Computed values

According to DFT (PBE), LaTe2 [Pnma] has an atomic volume of 32.5 Å³/atom. Experiment gives LaTe2 (P4/nmm) a volume of 31.74 Å³/atom (diffraction).
At the r2SCAN meta-GGA level, LiBH4 [Pmn21] shows an atomic volume of 8.5 Å³/atom.
According to vdW-DF3-opt2, BiBaO2Br [C2/m] has an atomic volume of 22.7 Å³/atom.
According to r2SCAN meta-GGA, ordered Mg0.5Hg0.5S [I-42d] has an atomic volume of 24.2 Å³/atom.